Calculated properties

monoclinic sodium bismuth titanate (NaBiTi2O6) (space group C2/m) / CHGNet 0.3.0 (machine-learned potential) / volume 15.9 Å³/atom
orthorhombic W3MoSe8 (space group Imm2), +1% equibiaxial strain in (010) / PBE+D3(BJ) / volume 20.2 Å³/atom
monoclinic GeSi2N4 (space group Pm) / PET-OMat-S+D3(BJ) (machine-learned potential) / volume 11.1 Å³/atom
rhombohedral GeSe (space group R3m) / PET-MAD-S 1.6 (machine-learned potential) / volume 23.6 Å³/atom [lab value: GeSe (Pnma): volume 22.57 Å³/atom (diffraction)]
Mo2Nb2CN3 (space group P3m1) / DFT (PBE) / volume 10.7 Å³/atom
trigonal Ga2PAs (space group P3m1) / DFT (PBE) / volume 22.4 Å³/atom
trigonal W2STe3 (space group P-3m1) / rev-vdW-DF2 / volume 23.4 Å³/atom
B2 TaRu (space group Pm-3m) / rSCAN / volume 15.7 Å³/atom [lab value: volume 16.19 Å³/atom (diffraction)]
Ga2AlN3 (space group P3m1) / r2SCAN+D3(BJ) / volume 11.2 Å³/atom
monoclinic TaNbN2 (space group Pm) / DFT (PBEsol) / volume 11.2 Å³/atom
TiTaAl4 (space group Amm2) / DFT (PBE) / volume 16.1 Å³/atom
monoclinic GST (Ge2Sb2Te5) (space group Cm), +2.4% equibiaxial strain in (100) / r2SCAN meta-GGA / volume 32.6 Å³/atom
orthorhombic W2Ta3 (space group Fmmm), -3% uniaxial strain parallel to [100] / r2SCAN meta-GGA / volume 16.9 Å³/atom
monoclinic AlSn (space group C2/m) / DFT (PBE) / volume 23.3 Å³/atom
orthorhombic Ga3PAs2 (space group Imm2) / GFN1-xTB (tight binding) / volume 23.4 Å³/atom
monoclinic GeSi3O8 (space group C2), -1.5% uniaxial strain parallel to [010] / PET-MAD-S 1.6 (machine-learned potential) / volume 14.2 Å³/atom
rhombohedral AuAgZn6 (space group R-3m), under 5 GPa pressure / DFT (PBEsol) / volume 13.8 Å³/atom
monoclinic YInN2 (space group Cm), +1.2% equibiaxial strain in (010) / PET-MAD-S 1.6+D3(BJ) (machine-learned potential) / volume 13.6 Å³/atom
TaMoS2Se2 (space group P3m1) / PBE+D3(BJ) / volume 19.3 Å³/atom
HfNb3N4 (space group R-3m), at 8 GPa / DFT (PBEsol) / volume 10.5 Å³/atom
tetragonal TlAuAs2 (space group P4/mmm) / DFT (PBEsol) / volume 22.2 Å³/atom
trigonal Sn5Ge3C4 (space group P3m1) / DFT (PBEsol) / volume 18.8 Å³/atom
Mg5ZnS6 (space group C2/m), -2% uniaxial strain along [100] / DFT (PBEsol) / volume 16.9 Å³/atom
rhombohedral BiSbSe3 (space group R3m) / PET-OMAD-S (machine-learned potential) / volume 25.6 Å³/atom
rhombohedral Al3GaO6 (space group R32), R32-ordered, unlike-pair fraction 39% / MACE-MPA-0 (machine-learned potential) / volume 9.0 Å³/atom
tetragonal CaCu2O2 (space group I41/amd) / r2SCAN meta-GGA / volume 13.1 Å³/atom
CsPbI2Br (space group Pmmm), started as Pmmm / PET-OMat-S+D3(BJ) (machine-learned potential) / volume 44.8 Å³/atom [lab value: CsPbI2Br (P21/m): volume 48.16 Å³/atom (295 K, diffraction)]
cubic TiMoCoPt (space group F-43m) / PET-OMat-S (machine-learned potential) (remark: not the ground state) / volume 14.2 Å³/atom
rhombohedral In3GaPAs3 (space group R3m) / DFT (PBEsol) / volume 26.1 Å³/atom
Zr3GeO8 (space group I-42m) / rigid-ion Morse (force field) / volume 11.1 Å³/atom [lab value: volume 10.91 Å³/atom (diffraction)]
orthorhombic TiZrGeSi3 (space group C222) / PET-OMat-S (machine-learned potential) / volume 16.0 Å³/atom
rhombohedral Ru2CoPdSi8 (space group R-3m) / DFT (PBE) / volume 14.8 Å³/atom